We ran HSE06 on Al3GaN4 (Pm, #6) and found that its calculated Eg^dir is 4.95 eV, its crystallographic density Dx is 4.04 g/cm3 and its signed distance to the hull of all other phases (positive above) is 4 meV per atom. Measurements on Al0.75Ga0.25N (alloy, wurtzite, P63mc) find a band gap of 5.25 eV (film, 300 K, deep-UV photoluminescence).

When Ag2MgSiTe4 (I-42m, #121) is calculated with HSE06, the calculated Eg^dir is 1.39 eV.